DFT results

Q: What does PBEsol give for GaInPt4Y2 [P-3m1]?
A: The volume is 19.0 Å³/atom.

Q: What does PBEsol give for FeGaN2 [P-4m2]?
A: The volume is 10.4 Å³/atom.

Q: What does MACE-MPA-0 (machine-learned potential) give for AuCuCs2Cl6 [I4/mmm]?
A: The volume is 30.5 Å³/atom.

Task: estimate the vdW-DF-C09 result for NaCl-type cupric oxide.
Answer: volume 9.2 Å³/atom
In the lab, CuO (C2/c) shows a volume of 10.13 Å³/atom (diffraction).

Task: estimate the r2SCAN result for Cu6Pt3Ni5Co2 [P1] (remark: doubtful).
Answer: volume 12.0 Å³/atom

Q: What does r2SCAN give for NbCuSn [Pnma]?
A: The volume is 17.1 Å³/atom.

Task: estimate the PBEsol result for VCu3SeS3 [R3m].
Answer: volume 19.2 Å³/atom

Task: estimate the PBEsol result for HgKSe [C2/m].
Answer: volume 30.2 Å³/atom

Task: estimate the revTPSS result for TiMg2SiN4 [Pmn21].
Answer: volume 11.6 Å³/atom

Q: What does MACE-MPA-0 (machine-learned potential) give for Nb3HfCN2 [Imm2]?
A: The volume is 12.5 Å³/atom.

Task: estimate the PBEsol result for PbIr [Cmcm].
Answer: volume 20.6 Å³/atom
When PbIr (P63/mmc) is measured, the volume is 19.21 Å³/atom (diffraction).

Q: What does PBEsol give for Co3Nb [Fmmm]?
A: The volume is 11.7 Å³/atom.